First-principles data

rhombohedral BaMgF₄ in R3̄m; DFT-PBEsol; heat of formation -3.48 eV atom⁻¹
α-NaOH, under uniaxial strain of -3% in the [010] direction; HSE06@PBE; computed direct band gap 4.675 eV
ilmenite CdSnO3 in R-3, +2.4% uniaxial strain along [0001]; DFT (LDA) (remark: doubtful); hole effective mass (harmonic mean over directions) 2.313 mₑ
1T-TiS₂; r²SCAN+rVV10; lowest optical phonon frequency at Γ (imaginary shown as negative) 147.8 cm^-1
MoWO6 in P4mm, -1.2% uniaxial strain along [110]; DFT-PBE (remark: doubtful: the cells may differ in a second way, such as a distortion that only some of them made, so their differences needn't come from the stated change); mean nearest-neighbour distance 1.811 Å; longest O–neighbour distance in the first coordination sphere 1.921 Å
monoclinic ordered In₀.₅Ga₀.₅N in Cm, under uniaxial strain of -1% in the [010] direction; GFN1-xTB (tight binding); volume 14.9 A^3/atom
hexagonal Ti₆GaSn in P6̄m2; SevenNet-l3i5 (machine-learned potential); lowest optical phonon frequency at Γ (imaginary shown as negative) 101.3 cm^-1
rock-salt NbC, (001) in-plane biaxial strain of -0.8%; DFT (LDA) (remark: without LO-TO splitting); highest optical phonon frequency at Γ 578 cm^-1; vs lab value: unstrained NbC (Fm-3m): zone-centre TO phonon = 17 THz, or 567 cm⁻¹ (zone-centre optical mode, TO and LO not distinguished)
tetragonal CaAgCoAs₂ in I4̄m2, (001) in-plane biaxial strain of -1%; DFT-PBE; volume 19.1 A^3/atom
Li2SbBiO6 in R3; PET-OMAD-S+D3(BJ) (machine-learned potential); stiffness matrix element C44 14.09 GPa; Poisson's ratio (Voigt–Reuss–Hill average) 0.325; polycrystalline P-wave velocity 4.340 km/s; transverse sound velocity v_t of the polycrystalline aggregate 2.211 km/s; θ_D^el 327.4 K
FeZnSSe in Cm, +0.8% biaxial strain in the (001) plane; vdW-DF-cx; net magnetic moment μ 0.00 μB/atom
trigonal PbSi₅C₆ in P3m1, (0001) in-plane biaxial strain of -2.4%; PET-OMat-S (machine-learned potential); volume 11.2 A^3/atom
Ag in Fm-3m; DFT-r2SCAN; stiffness matrix element C44 45.76 GPa; Poisson's ratio (Voigt–Reuss–Hill average) 0.368; polycrystalline P-wave velocity 3.731 km/s; transverse sound velocity v_t of the polycrystalline aggregate 1.704 km/s; θ_D^el 221.0 K; vs lab value: C44 = 46 GPa (single crystal, 300 K), Poisson's ratio = 0.37 (fcc), longitudinal speed of sound = 3.6 km/s (approximate), transverse speed of sound = 1610 m/s, or 1.61 km/s (298 K), Debye temperature = 227 K (from the heat capacity)
huntite-type LaFe₃B₄O₁₂, under biaxial strain of +1.5% in the (0001) plane, other dimensions fixed; PBEsol+U (remark: not the ground state); largest single-site spin moment (m_max) 4.264 μ_B
tetragonal K₂TaSbO₆ in P4/mmm; PBE0@PBE; computed direct band gap 3.726 eV
NbMoTe₄, isolated sheet; DFT-PBE; D(E) averaged from about 0.2 eV below to about 0.2 eV above E_F 0.739 states/eV per atom; average in-plane Young's modulus of the sheet 55.14 N/m
cubic CdS in F4̄3m, under uniaxial strain of +1.5% in the [111] direction; DFT-HSE06; computed E_gap 1.81 eV; vs lab value: unstrained CdS (zincblende, F-43m): band gap = 2.4 eV (300 K, direct)
RbSrVO3 in Cmce; PBE+U; a-axis length 5.895 Å; b-axis length 11.54 Å; c 12.62 Å
orthorhombic MgZn₂O₃ in Imm2, under uniaxial strain of +1.2% in the [001] direction; DFT-PBEsol; energy relative to the unstrained structure 0.273 meV/atom; uniaxial stress (tension positive) 0.681 GPa
ThRu2Ge2 in I4/mmm; DFT-PBEsol; volume 17.8 A^3/atom
hexagonal TaScS₂ in P6̄m2; DFT-PBE; heat of formation -0.96 eV atom⁻¹
WPCl, sheet, +2% biaxial strain in its plane; rSCAN; energy relative to the unstrained structure 9.406 meV/atom; average in-plane stress (tensile positive) 2.668 N/m
ordered SnS₀.₅Se₁.₅, isolated sheet; PBE+D3(BJ); electron affinity 5.20 eV
Ge4S7Se in P3m1; PET-MAD-S 1.6+D3(BJ) (machine-learned potential); lowest optical phonon frequency at Γ (imaginary shown as negative) 20.40 cm^-1